Calculated properties

Calculations on Y2ScGaN4 (R-3m) (on the lattice of Y2ScInN4) with PBEsol yield a calculated smallest direct gap of 1.426 eV.
With r2SCAN+rVV10, we obtain for SnMgS$_{2}$ (P4mm, no. 99) (external pressure of 2 GPa) a calculated smallest direct gap of 0.910 eV.
Calculations on TlLuS2 (R-3m) with PBEsol yield a calculated smallest direct gap of 2.235 eV.
With GFN1-xTB (tight binding), we obtain for h-boron nitride (shear strain of +2.25% between the [1-100] and [11-20] directions) a calculated smallest direct gap of 3.350 eV. In the lab, BN (hexagonal (layered), P63/mmc) shows a smallest direct gap of 6.42 eV (film, 300 K, photocurrent excitation spectroscopy).
Calculations on a sheet of In2TeSe with HSE06 yield a calculated smallest direct gap of 2.056 eV.
Calculations on zincblende magnesium selenide with PBE yield a calculated smallest direct gap of 2.542 eV. Measurements on it find a band gap of 4.05 eV (zinc blende, 300 K).
With PBE0@PBE, we obtain for PbGeBr$_{4}$ (C2/m, no. 12) (using the PbGeCl$_{4}$ cell parameters) a calculated smallest direct gap of 3.968 eV.
With GLLB-SC, we obtain for CsRbSiBrI$_{5}$ (Imm2, no. 44) (+1.6% (001) biaxial strain) a calculated smallest direct gap of 1.359 eV.
With HSE06@PBE, we obtain for SiGe (P2$_{1}$, no. 4) a calculated smallest direct gap of 1.166 eV.
Calculations on Cu$_{4}$InGa$_{3}$O$_{8}$ (C2/m, no. 12) (+1.6% (001) biaxial strain) with revPBE yield a calculated smallest direct gap of 0.873 eV.
With HSE06, we obtain for Ga4Al2P3Sb3 (P-4m2) (P-4m2 order with 22% unlike pairs) a calculated smallest direct gap of 0.996 eV.
With LDA, we obtain for Cd$_{2}$AlIn$_{3}$O$_{8}$ (R-3m, no. 166) (+3.6% (0001) biaxial strain) a calculated smallest direct gap of 0.619 eV.
Calculations on Pb$_{2}$ZrSnO$_{6}$ (Pmm2, no. 25) with PBE0@PBE yield a calculated smallest direct gap of 4.535 eV.
With PBE+D3(BJ), we obtain for MgSnO$_{2}$ (P4/nmm, no. 129) a calculated smallest direct gap of 1.740 eV.
With HSE06@PBE, we obtain for Sr$_{2}$ZnN$_{2}$ (I4/mmm, no. 139) (+1% (001) biaxial strain) a calculated smallest direct gap of 1.782 eV.
Calculations on Ga4AlP5 (Imm2) (-3.6% biaxial strain in the (001) plane) with HSE06@PBE yield a calculated smallest direct gap of 2.477 eV.
Calculations on Al$_{2}$PAs (P-4m2, no. 115) (shear strain of +4.5% between the [001] and [110] directions) with GW (G₀W₀@PBE) yield a calculated smallest direct gap of 1.929 eV.
With HSE06@PBE, we obtain for stishovite (silica) (-3% axial strain in the [100] direction) a calculated smallest direct gap of 7.736 eV. When unstrained SiO2 (P42/mnm) is measured, the optical gap is 8.75 eV (single crystal, 290 K, optical absorption threshold).
With revPBE+D3(BJ), we obtain for rubidium bromide (RbBr) (F-43m, no. 216) a calculated smallest direct gap of 4.335 eV. In the lab, RbBr (NaCl structure, Fm-3m) shows a band gap of 7.2 eV.
With optB88-vdW, we obtain for MgY$_{2}$O$_{4}$ (I4/mmm, no. 139) (external pressure of 4 GPa) a calculated smallest direct gap of 3.162 eV.
With PBE+D3(BJ), we obtain for AuAlI$_{4}$ (C2/m, no. 12) (external pressure of 3 GPa) a calculated smallest direct gap of 0.873 eV.
Calculations on HfO2 (P42/nmc) with GW (G₀W₀@PBE) yield a calculated smallest direct gap of 6.290 eV. In experiments on HfO2 (phase not stated), the smallest direct gap is 5.9 eV.
With PBE, we obtain for SnSi5 (P31m) a calculated smallest direct gap of 0.425 eV.
With HSE06@PBE, we obtain for SnSiO$_{4}$ (C2, no. 5) (+1.2% (010) biaxial strain) a calculated smallest direct gap of 4.087 eV.
With HSE06@PBE, we obtain for Zn$_{2}$STe (P3m1, no. 156) a calculated smallest direct gap of 1.101 eV.
Calculations on hexagonal potassium bismuthide (P6$_{3}$/mmc, no. 194) with PBEsol0 yield a calculated smallest direct gap of 1.170 eV.
Calculations on a 2D slab of Mo$_{2}$SSe$_{3}$ (uniaxial strain ε$_{xx}$ = +2%, x ∥ shortest lattice vector) with HSE06 yield a calculated smallest direct gap of 1.908 eV.
Calculations on aluminum antimonide (AlSb) (F-43m, no. 216) with TPSS yield a calculated smallest direct gap of 1.649 eV. In the lab, it shows a smallest direct gap of 2.3 eV (zincblende, 0 K, at zone centre).
Calculations on Cd$_{3}$HgS$_{4}$ (P3m1, no. 156) with revPBE+D3(BJ) yield a calculated smallest direct gap of 0.732 eV.
Calculations on rock-salt strontium sulfide (Fm-3m, no. 225) with PBE+SOC yield a calculated smallest direct gap of 2.882 eV. Measurements on it find a smallest direct gap of 4.83 eV (NaCl type, single crystal, 2 K, direct gap at X point).
Calculations on cesium chloride (CsCl) (P6$_{3}$/mmc, no. 194) with PBEsol yield a calculated smallest direct gap of 4.580 eV. Measurements on CsCl (CsCl type, Pm-3m) find a band gap of 8.3 eV (mostly low-temperature values).
Calculations on Mg3ZnO4 (R-3m) (-1% uniaxial strain along [11-20]) with PBE yield a calculated smallest direct gap of 3.144 eV.